LaAgO in P4/nmm / SevenNet-0 (machine-learned potential) (remark: without LO-TO splitting) / top zone-centre optical mode 398 cm^-1
GdAgO2 in R-3m, rhombohedral / SOGGA / average volume per atom 16.7 A^3/atom
BaSrHf3O8 in Cm, monoclinic / MACE-MPA-0 (machine-learned potential) / Voigt–Reuss–Hill shear modulus 42.39 GPa / Young's modulus E in the Hill approximation 112.0 GPa / polycrystalline Poisson's ratio ν (Hill average) 0.321 / longitudinal wave velocity of the polycrystalline aggregate 4.769 km/s / polycrystalline shear wave velocity 2.450 km/s / Debye temperature from elastic wave velocities 323.7 K
Cs2SrGe2Se2S2 in C2/m / DFT-r2SCAN / average volume per atom 31.5 A^3/atom
Sr2PbO4 in I4/mmm, tetragonal / SevenNet-l3i5 (machine-learned potential) / bulk modulus B_0 96 GPa
RhCuAg4 in Pmmm, orthorhombic / optB86b-vdW / magnetic moment 0.06 μ_B/atom
MnIn in Pm-3m, cubic / SevenNet-0 (machine-learned potential) (remark: not the ground state) / average volume per atom 18.4 A^3/atom
AlCo6P4 in P-6m2, hexagonal / DFT (LDA) / average volume per atom 10.7 A^3/atom
elpasolite Cs2NaInCl6 / AK13 / calculated smallest direct gap 4.636 eV [expt.: optical gap 4.9 eV (powder, UV-vis absorption)]
Cd3PI3 in Pm / WC / formation enthalpy -0.52 eV/atom
Rb2Na2MgZn3As4 in Fmm2, orthorhombic, at 4.5 GPa / DFT-HSE06 (remark: without LO-TO splitting) / top zone-centre optical mode 321 cm^-1
Cd5Hg2S6Se in Imm2, orthorhombic / PET-OMat-S (machine-learned potential) / average volume per atom 26.9 A^3/atom
BaSnO3 in C2/m / r2SCAN+rVV10 / ⟨d⟩ from the Ba site to its 3 NNs 2.536 Å
Pb2MgS3 in P-3m1, trigonal / DFT (LDA) / harmonic mean of the directional hole effective masses 0.230 mₑ
BaMgBiF in P4/nmm, tetragonal, -2% biaxial strain in the (001) plane / DFT-PBEsol (remark: doubtful) / ε(0) 16.2
NbCr2 in I41/amd / DFT-r2SCAN / density of electronic states g(E) within roughly 0.4 eV on either side of the Fermi level 1.029 states/eV per atom / frequency of the highest optical mode at Γ in the computed cell 408.6 cm^-1